Simulation summary

compound  symmetry  case  functional  cell volume per atom [Å3/atom]  experiment
Ag₂O₂Pb  C2/c, no. 15  -2.4% isotropic strain within the (010) plane  r2SCAN+rVV10  16.9  unstrained Ag2O2Pb (C2/c): volume 17.30 Å³/atom (diffraction)
Al₃AsIn₂Sb₄  R3m, no. 160  -  HISS  29.8  -
Nb4Mo  I4/m  -  OFR2  17.1  -
Nb₃Ta₂W  Amm2, no. 38  -  DFT-r2SCAN  17.6  -
BrCoF  P2₁/m, no. 11  -  BEEF-vdW  20.3  -
HfSc3In4  I4/mmm  -  DFT-HSE06  22.1  -
AuSr₂  Cmce, no. 64  -  DFT-HSE06  43.5  -
WTi2S2Se4  Cm  -  r2SCAN+D3(BJ)  20.4  -
In2AlGaTe3Se  Cm  -  DFT-PBEsol  28.6  -
AlB2-type B₂Ta  -  -  SCAN  9.0  volume 8.90 Å³/atom (diffraction)
Na3HF2  Immm  +0.8% uniaxial strain along [001]  DFT-PBEsol  12.8  -
Hf₅InSc₃  Fmm2, no. 42  -  DFT-HSE06  23.0  -
IrRh₃  I4/mmm, no. 139  -  optB88-vdW  14.2  -
Li₂MgSiTe₄  I-42m, no. 121  uniaxial strain ε = -1% along [100]  DFT-PBEsol  29.5  -
Nb₂Ni  I4/mcm, no. 140  +1.6% isotropic strain within the (100) plane  DFT-HSE06  15.6  -
C₄Mo₃Nb₅  Cm, no. 8  -  BEEF-vdW  13.6  -